Simulation summary

1. ThNF (thorium nitride fluoride) [R-3m, rhombohedral], gap: G0W0, wavelength: 589, thickness: 500: r2SCAN with independent particles and G0W0's gap, at 589 nm refractive index n at 589 nm (below the direct band gap) 2.23, birefringence at 589 nm (if below the direct band gap) 0.094
2. elpasolite-type (NH4)2NaInF6: r2SCAN net spin moment 0.00 Bohr magnetons per atom
3. Ta2SiB2 [P4/mbm, tetragonal]: PBE net spin moment 0.00 Bohr magnetons per atom
4. NbIBr3 [P-1]: DD-r2SCANH with spin-orbit coupling E_g^dir − E_g (DD-r2SCANH) 0.00 eV
5. AgBi2F12 (silver bismuth fluoride) [P-1, triclinic]: r2SCAN+rVV10 crystal density 5.86 g/cm³, formation energy ΔE_cp relative to the most competing phases -12 meV atom⁻¹, energy of cohesion 3.13 eV/atom
6. LaAg2F9 (lanthanum silver fluoride) [P4/nbm, tetragonal]: r2SCAN ΔE for F2 release 1.06 eV per molecule, first-step weight loss due to F2 release 2.4 %
7. Gd2CBr [P6_3/mmc, hexagonal]: r2SCAN crystal density 7.82 g/cm³, formation energy ΔE_cp relative to the most competing phases -48 meV atom⁻¹, energy of cohesion 5.37 eV/atom, density of states at the Fermi energy 0.25 per eV per atom
8. TlCoF6 [P-1]: HSE06 enthalpy of formation -2.04 eV/atom
9. Lu-Ni-Al compound LuNiAl [P-62m, hexagonal]: r2SCAN enthalpy of formation -0.63 eV/atom
10. BaReIr5P2 (barium rhenium iridium phosphide) [P4/mmm, tetragonal]: r2SCAN average volume per atom 17.3 Å3/atom
11. BaCaSi [Pnma]: r2SCAN crystal density 3.44 g/cm³, formation energy ΔE_cp relative to the most competing phases -39 meV atom⁻¹, energy of cohesion 3.46 eV/atom
12. Ba2VWO6 (barium vanadium tungsten oxide) [P1, triclinic]: r2SCAN+U computed band gap 1.02 eV
13. chalcopyrite-type CuPN2: HSEsol enthalpy of formation -0.38 eV/atom
14. Rb4LiAgO4 (rubidium lithium silver oxide) [C2/m, monoclinic]: r2SCAN enthalpy of formation -1.12 eV/atom
15. Sr2AlNbN4 (strontium aluminum niobium nitride) [P4mm, tetragonal]: r2SCAN enthalpy of formation -1.25 eV/atom
16. tolovkite (IrSbS) [P213]: r2SCAN+rVV10 average volume per atom 18.5 Å3/atom; vs measured: IrSbS (Pca21): volume 18.23 Å³/atom (diffraction)